DFT results

We ran DFT (PBE) on MgBeSe2 in P3m1 and found that its electron effective mass is 0.20 electron masses. We ran HSE06@PBE on YPtSb in F-43m (at 1 GPa) and found that its calculated band gap is 0.76 eV. As measured, YPtSb (F-43m) at ambient pressure has a band gap of 0.16 eV (high-temperature resistivity).